With DFT-r2SCAN, we obtain for wurtzite aluminum nitride a lattice thermal conductivity along the a axis at 300 K from the Boltzmann transport equation with r2SCAN of 341.75 W/m·K, a lattice thermal conductivity along the b axis at 300 K (BTE, r2SCAN) of 341.75 W/m·K, a c-axis lattice thermal conductivity at 300 K from the Boltzmann transport equation with r2SCAN of 308.63 W/m·K, a phonon mean free path at 50% cumulative lattice thermal conductivity at 300 K (BTE, r2SCAN) of 262.0 nm, a direction-averaged phonon thermal conductivity of the isotopically pure crystal at 300 K from the Boltzmann transport equation with r2SCAN of 331.04 W/m·K and a r2SCAN BTE 4ph share of heat-carrying phonon scattering at T = 300 K of 2.0 %. Experimentally, it has a thermal conductivity of 170 W/(m K) (packaging material) and a thermal conductivity of 2.5 W/(cm K) (wurtzite, single crystal, 300 K).
With DFT-r2SCAN, we obtain for Sc2PdB3C3Bi (space group P-6, No. 174) (remark: without scattering by electrons) a lattice thermal conductivity along the a axis at 300 K from the Boltzmann transport equation with r2SCAN of 29.52 W/m·K, a lattice thermal conductivity along the b axis at 300 K (BTE, r2SCAN) of 29.52 W/m·K, a c-axis lattice thermal conductivity at 300 K from the Boltzmann transport equation with r2SCAN of 2.39 W/m·K, a direction-averaged phonon thermal conductivity of the isotopically pure crystal at 300 K from the Boltzmann transport equation with r2SCAN of 25.41 W/m·K and a largest principal value of the r2SCAN BTE lattice thermal conductivity tensor at 300 K of 29.52 W/m·K.
With r2SCAN+rVV10, we obtain for ordered CdSe1.5S0.5 (space group Pc, No. 7) a lattice thermal conductivity along the a axis at 300 K from the Boltzmann transport equation with r2SCAN of 1.58 W/m·K, a lattice thermal conductivity along the b axis at 300 K (BTE, r2SCAN) of 1.56 W/m·K, a c-axis lattice thermal conductivity at 300 K from the Boltzmann transport equation with r2SCAN of 1.63 W/m·K, a phonon mean free path at 50% cumulative lattice thermal conductivity at 300 K (BTE, r2SCAN) of 28.6 nm, a direction-averaged phonon thermal conductivity of the isotopically pure crystal at 300 K from the Boltzmann transport equation with r2SCAN of 1.60 W/m·K and a r2SCAN BTE 4ph share of heat-carrying phonon scattering at T = 300 K of 12.1 %.
With DFT-r2SCAN, we obtain for stannite CZGSe (space group I-42m, No. 121) (remark: without scattering by electrons) a lattice thermal conductivity along the a axis at 300 K from the Boltzmann transport equation with r2SCAN of 7.33 W/m·K, a lattice thermal conductivity along the b axis at 300 K (BTE, r2SCAN) of 7.33 W/m·K, a c-axis lattice thermal conductivity at 300 K from the Boltzmann transport equation with r2SCAN of 6.36 W/m·K, a direction-averaged phonon thermal conductivity of the isotopically pure crystal at 300 K from the Boltzmann transport equation with r2SCAN of 7.10 W/m·K and a largest principal value of the r2SCAN BTE lattice thermal conductivity tensor at 300 K of 7.33 W/m·K. Experiment gives Cu2ZnGeSe4 (phase not stated) a thermal conductivity of 3.21 W/(m K) (300 K).
With DFT-r2SCAN, we obtain for Li6C3Cl2 (space group Pbca) a lattice thermal conductivity along the a axis at 300 K from the Boltzmann transport equation with r2SCAN of 1.91 W/m·K, a lattice thermal conductivity along the b axis at 300 K (BTE, r2SCAN) of 1.59 W/m·K, a c-axis lattice thermal conductivity at 300 K from the Boltzmann transport equation with r2SCAN of 1.89 W/m·K, a phonon mean free path at 50% cumulative lattice thermal conductivity at 300 K (BTE, r2SCAN) of 9.1 nm, a direction-averaged phonon thermal conductivity of the isotopically pure crystal at 300 K from the Boltzmann transport equation with r2SCAN of 1.82 W/m·K and a r2SCAN BTE 4ph share of heat-carrying phonon scattering at T = 300 K of 14.1 %.
With DFT-r2SCAN, we obtain for NbSiO4 (space group I41/amd) (remark: without scattering by spins) a lattice thermal conductivity along the a axis at 300 K from the Boltzmann transport equation with r2SCAN of 17.94 W/m·K, a lattice thermal conductivity along the b axis at 300 K (BTE, r2SCAN) of 17.94 W/m·K, a c-axis lattice thermal conductivity at 300 K from the Boltzmann transport equation with r2SCAN of 27.94 W/m·K, a direction-averaged phonon thermal conductivity of the isotopically pure crystal at 300 K from the Boltzmann transport equation with r2SCAN of 21.32 W/m·K and a largest principal value of the r2SCAN BTE lattice thermal conductivity tensor at 300 K of 27.94 W/m·K.
Calculations on Mg5CdS6 (space group C2/m) with DFT-r2SCAN yield a lattice thermal conductivity along the a axis at 300 K from the Boltzmann transport equation with r2SCAN of 4.50 W/m·K, a lattice thermal conductivity along the b axis at 300 K (BTE, r2SCAN) of 4.31 W/m·K, a c-axis lattice thermal conductivity at 300 K from the Boltzmann transport equation with r2SCAN of 4.73 W/m·K, a phonon mean free path at 50% cumulative lattice thermal conductivity at 300 K (BTE, r2SCAN) of 23.4 nm, a direction-averaged phonon thermal conductivity of the isotopically pure crystal at 300 K from the Boltzmann transport equation with r2SCAN of 4.50 W/m·K and a r2SCAN BTE 4ph share of heat-carrying phonon scattering at T = 300 K of 12.3 %.
With DFT-r2SCAN, we obtain for Au3InO6 (space group C2/m, No. 12) a lattice thermal conductivity along the a axis at 300 K from the Boltzmann transport equation with r2SCAN of 1.16 W/m·K, a lattice thermal conductivity along the b axis at 300 K (BTE, r2SCAN) of 3.23 W/m·K, a c-axis lattice thermal conductivity at 300 K from the Boltzmann transport equation with r2SCAN of 3.31 W/m·K, a phonon mean free path at 50% cumulative lattice thermal conductivity at 300 K (BTE, r2SCAN) of 8.4 nm, a direction-averaged phonon thermal conductivity of the isotopically pure crystal at 300 K from the Boltzmann transport equation with r2SCAN of 2.57 W/m·K and a r2SCAN BTE 4ph share of heat-carrying phonon scattering at T = 300 K of 21.7 %.
Calculations on ordered GeSe0.5S0.5 (space group Pmc2_1, No. 26) with r2SCAN+D4 yield a lattice thermal conductivity along the a axis at 300 K from the Boltzmann transport equation with r2SCAN of 9.67 W/m·K, a lattice thermal conductivity along the b axis at 300 K (BTE, r2SCAN) of 3.47 W/m·K, a c-axis lattice thermal conductivity at 300 K from the Boltzmann transport equation with r2SCAN of 1.62 W/m·K, a r2SCAN BTE 4ph share of heat-carrying phonon scattering at T = 300 K of 11.0 %, a phonon mean free path at 50% cumulative lattice thermal conductivity at 300 K (BTE, r2SCAN) of 29.5 nm and a direction-averaged phonon thermal conductivity of the isotopically pure crystal at 300 K from the Boltzmann transport equation with r2SCAN of 5.15 W/m·K.
Calculations on MgZn2N2 (space group P-3m1, No. 164) with DFT-r2SCAN yield a lattice thermal conductivity along the a axis at 300 K from the Boltzmann transport equation with r2SCAN of 3.60 W/m·K, a lattice thermal conductivity along the b axis at 300 K (BTE, r2SCAN) of 3.60 W/m·K, a c-axis lattice thermal conductivity at 300 K from the Boltzmann transport equation with r2SCAN of 3.77 W/m·K, a phonon mean free path at 50% cumulative lattice thermal conductivity at 300 K (BTE, r2SCAN) of 6.1 nm, a direction-averaged phonon thermal conductivity of the isotopically pure crystal at 300 K from the Boltzmann transport equation with r2SCAN of 3.68 W/m·K and a r2SCAN BTE 4ph share of heat-carrying phonon scattering at T = 300 K of 23.4 %.
With DFT-r2SCAN, we obtain for BeGaNS (space group Pca21) a lattice thermal conductivity along the a axis at 300 K from the Boltzmann transport equation with r2SCAN of 45.78 W/m·K, a lattice thermal conductivity along the b axis at 300 K (BTE, r2SCAN) of 33.74 W/m·K, a c-axis lattice thermal conductivity at 300 K from the Boltzmann transport equation with r2SCAN of 55.75 W/m·K, a phonon mean free path at 50% cumulative lattice thermal conductivity at 300 K (BTE, r2SCAN) of 263.8 nm, a direction-averaged phonon thermal conductivity of the isotopically pure crystal at 300 K from the Boltzmann transport equation with r2SCAN of 47.49 W/m·K and a r2SCAN BTE 4ph share of heat-carrying phonon scattering at T = 300 K of 2.6 %.
Calculations on ScSbO4 (space group P2/c) with DFT-r2SCAN yield a lattice thermal conductivity along the a axis at 300 K from the Boltzmann transport equation with r2SCAN of 15.01 W/m·K, a lattice thermal conductivity along the b axis at 300 K (BTE, r2SCAN) of 14.57 W/m·K, a c-axis lattice thermal conductivity at 300 K from the Boltzmann transport equation with r2SCAN of 18.03 W/m·K, a phonon mean free path at 50% cumulative lattice thermal conductivity at 300 K (BTE, r2SCAN) of 58.8 nm, a direction-averaged phonon thermal conductivity of the isotopically pure crystal at 300 K from the Boltzmann transport equation with r2SCAN of 15.93 W/m·K and a r2SCAN BTE 4ph share of heat-carrying phonon scattering at T = 300 K of 2.2 %.
Calculations on HfS3 (hafnium trisulfide) (space group P2_1/m, No. 11) with r2SCAN+rVV10 yield a lattice thermal conductivity along the a axis at 300 K from the Boltzmann transport equation with r2SCAN of 11.16 W/m·K, a lattice thermal conductivity along the b axis at 300 K (BTE, r2SCAN) of 24.33 W/m·K, a c-axis lattice thermal conductivity at 300 K from the Boltzmann transport equation with r2SCAN of 1.75 W/m·K, a phonon mean free path at 50% cumulative lattice thermal conductivity at 300 K (BTE, r2SCAN) of 98.8 nm, a direction-averaged phonon thermal conductivity of the isotopically pure crystal at 300 K from the Boltzmann transport equation with r2SCAN of 12.47 W/m·K and a r2SCAN BTE 4ph share of heat-carrying phonon scattering at T = 300 K of 8.5 %.
Calculations on MnAlSi (space group I4mm, No. 107) with DFT-r2SCAN yield a lattice thermal conductivity along the a axis at 300 K from the Boltzmann transport equation with r2SCAN of 37.38 W/m·K, a lattice thermal conductivity along the b axis at 300 K (BTE, r2SCAN) of 37.38 W/m·K, a c-axis lattice thermal conductivity at 300 K from the Boltzmann transport equation with r2SCAN of 32.17 W/m·K, a phonon mean free path at 50% cumulative lattice thermal conductivity at 300 K (BTE, r2SCAN) of 29.5 nm, a direction-averaged phonon thermal conductivity of the isotopically pure crystal at 300 K from the Boltzmann transport equation with r2SCAN of 36.08 W/m·K and a r2SCAN BTE 4ph share of heat-carrying phonon scattering at T = 300 K of 5.0 %.
With r2SCAN+rVV10, we obtain for CdTe (cadmium telluride) (space group P6_422, No. 181) a lattice thermal conductivity along the a axis at 300 K from the Boltzmann transport equation with r2SCAN of 1.17 W/m·K, a lattice thermal conductivity along the b axis at 300 K (BTE, r2SCAN) of 1.17 W/m·K, a c-axis lattice thermal conductivity at 300 K from the Boltzmann transport equation with r2SCAN of 1.38 W/m·K, a phonon mean free path at 50% cumulative lattice thermal conductivity at 300 K (BTE, r2SCAN) of 13.4 nm, a direction-averaged phonon thermal conductivity of the isotopically pure crystal at 300 K from the Boltzmann transport equation with r2SCAN of 1.25 W/m·K and a r2SCAN BTE 4ph share of heat-carrying phonon scattering at T = 300 K of 20.9 %. Measurements on CdTe (F-43m) find a thermal conductivity of 7.5 W/(m K) (300 K) and a thermal conductivity of 6.3 W/(m K).
With DFT-r2SCAN, we obtain for AlAsO4 (aluminium arsenate) (space group P3_221, No. 154) a lattice thermal conductivity along the a axis at 300 K from the Boltzmann transport equation with r2SCAN of 3.41 W/m·K, a lattice thermal conductivity along the b axis at 300 K (BTE, r2SCAN) of 3.41 W/m·K, a c-axis lattice thermal conductivity at 300 K from the Boltzmann transport equation with r2SCAN of 7.34 W/m·K, a phonon mean free path at 50% cumulative lattice thermal conductivity at 300 K (BTE, r2SCAN) of 32.1 nm, a direction-averaged phonon thermal conductivity of the isotopically pure crystal at 300 K from the Boltzmann transport equation with r2SCAN of 4.72 W/m·K and a r2SCAN BTE 4ph share of heat-carrying phonon scattering at T = 300 K of 25.9 %.
Calculations on CuAlSi2As4 (space group Pc, No. 7) with DFT-r2SCAN yield a lattice thermal conductivity along the a axis at 300 K from the Boltzmann transport equation with r2SCAN of 25.34 W/m·K, a lattice thermal conductivity along the b axis at 300 K (BTE, r2SCAN) of 23.84 W/m·K, a c-axis lattice thermal conductivity at 300 K from the Boltzmann transport equation with r2SCAN of 26.09 W/m·K, a phonon mean free path at 50% cumulative lattice thermal conductivity at 300 K (BTE, r2SCAN) of 362.7 nm, a direction-averaged phonon thermal conductivity of the isotopically pure crystal at 300 K from the Boltzmann transport equation with r2SCAN of 25.35 W/m·K and a r2SCAN BTE 4ph share of heat-carrying phonon scattering at T = 300 K of 10.6 %.
With r2SCAN+rVV10, we obtain for Ba2AuP (space group Cmcm, No. 63) a lattice thermal conductivity along the a axis at 300 K from the Boltzmann transport equation with r2SCAN of 0.63 W/m·K, a lattice thermal conductivity along the b axis at 300 K (BTE, r2SCAN) of 0.54 W/m·K, a c-axis lattice thermal conductivity at 300 K from the Boltzmann transport equation with r2SCAN of 0.78 W/m·K, a phonon mean free path at 50% cumulative lattice thermal conductivity at 300 K (BTE, r2SCAN) of 2.6 nm, a direction-averaged phonon thermal conductivity of the isotopically pure crystal at 300 K from the Boltzmann transport equation with r2SCAN of 0.65 W/m·K and a r2SCAN BTE 4ph share of heat-carrying phonon scattering at T = 300 K of 14.1 %.
Calculations on 6H-aluminum arsenide with DFT-r2SCAN yield a lattice thermal conductivity along the a axis at 300 K from the Boltzmann transport equation with r2SCAN of 80.95 W/m·K, a lattice thermal conductivity along the b axis at 300 K (BTE, r2SCAN) of 80.95 W/m·K, a c-axis lattice thermal conductivity at 300 K from the Boltzmann transport equation with r2SCAN of 53.74 W/m·K, a phonon mean free path at 50% cumulative lattice thermal conductivity at 300 K (BTE, r2SCAN) of 396.2 nm, a direction-averaged phonon thermal conductivity of the isotopically pure crystal at 300 K from the Boltzmann transport equation with r2SCAN of 71.88 W/m·K and a r2SCAN BTE 4ph share of heat-carrying phonon scattering at T = 300 K of 17.2 %. In the lab, AlAs (F-43m) shows a thermal conductivity of 84 W/(m K) (bulk, approximate value). In the lab, AlAs (zincblende, F-43m) shows a thermal conductivity of 0.8 W/(cm K).
With r2SCAN+rVV10, we obtain for Cs2RbBiTe3 (space group Pnma) a lattice thermal conductivity along the a axis at 300 K from the Boltzmann transport equation with r2SCAN of 0.28 W/m·K, a lattice thermal conductivity along the b axis at 300 K (BTE, r2SCAN) of 0.26 W/m·K, a c-axis lattice thermal conductivity at 300 K from the Boltzmann transport equation with r2SCAN of 0.18 W/m·K, a phonon mean free path at 50% cumulative lattice thermal conductivity at 300 K (BTE, r2SCAN) of 6.2 nm, a direction-averaged phonon thermal conductivity of the isotopically pure crystal at 300 K from the Boltzmann transport equation with r2SCAN of 0.24 W/m·K and a r2SCAN BTE 4ph share of heat-carrying phonon scattering at T = 300 K of 13.0 %.
With r2SCAN+rVV10, we obtain for CuZnAuSiTe4 (space group I-4, No. 82) a lattice thermal conductivity along the a axis at 300 K from the Boltzmann transport equation with r2SCAN of 1.68 W/m·K, a lattice thermal conductivity along the b axis at 300 K (BTE, r2SCAN) of 1.68 W/m·K, a c-axis lattice thermal conductivity at 300 K from the Boltzmann transport equation with r2SCAN of 1.27 W/m·K, a phonon mean free path at 50% cumulative lattice thermal conductivity at 300 K (BTE, r2SCAN) of 32.1 nm, a direction-averaged phonon thermal conductivity of the isotopically pure crystal at 300 K from the Boltzmann transport equation with r2SCAN of 1.56 W/m·K and a r2SCAN BTE 4ph share of heat-carrying phonon scattering at T = 300 K of 24.2 %.
With r2SCAN+rVV10, we obtain for Cd6InSb4I3 (space group I-4m2, No. 119) a lattice thermal conductivity along the a axis at 300 K from the Boltzmann transport equation with r2SCAN of 1.00 W/m·K, a lattice thermal conductivity along the b axis at 300 K (BTE, r2SCAN) of 1.00 W/m·K, a c-axis lattice thermal conductivity at 300 K from the Boltzmann transport equation with r2SCAN of 0.57 W/m·K, a phonon mean free path at 50% cumulative lattice thermal conductivity at 300 K (BTE, r2SCAN) of 11.0 nm, a direction-averaged phonon thermal conductivity of the isotopically pure crystal at 300 K from the Boltzmann transport equation with r2SCAN of 0.87 W/m·K and a r2SCAN BTE 4ph share of heat-carrying phonon scattering at T = 300 K of 32.0 %.
With DFT-r2SCAN, we obtain for Ag2BeGeO4 (space group I-4, No. 82) a lattice thermal conductivity along the a axis at 300 K from the Boltzmann transport equation with r2SCAN of 1.94 W/m·K, a lattice thermal conductivity along the b axis at 300 K (BTE, r2SCAN) of 1.94 W/m·K, a c-axis lattice thermal conductivity at 300 K from the Boltzmann transport equation with r2SCAN of 1.25 W/m·K, a phonon mean free path at 50% cumulative lattice thermal conductivity at 300 K (BTE, r2SCAN) of 3.8 nm, a direction-averaged phonon thermal conductivity of the isotopically pure crystal at 300 K from the Boltzmann transport equation with r2SCAN of 1.71 W/m·K and a r2SCAN BTE 4ph share of heat-carrying phonon scattering at T = 300 K of 32.6 %.
With DFT-r2SCAN, we obtain for CaMnGe (space group P4/nmm, No. 129) (remark: without scattering by electrons or spins) a lattice thermal conductivity along the a axis at 300 K from the Boltzmann transport equation with r2SCAN of 7.46 W/m·K, a lattice thermal conductivity along the b axis at 300 K (BTE, r2SCAN) of 7.46 W/m·K, a c-axis lattice thermal conductivity at 300 K from the Boltzmann transport equation with r2SCAN of 4.46 W/m·K, a direction-averaged phonon thermal conductivity of the isotopically pure crystal at 300 K from the Boltzmann transport equation with r2SCAN of 6.84 W/m·K and a largest principal value of the r2SCAN BTE lattice thermal conductivity tensor at 300 K of 7.46 W/m·K.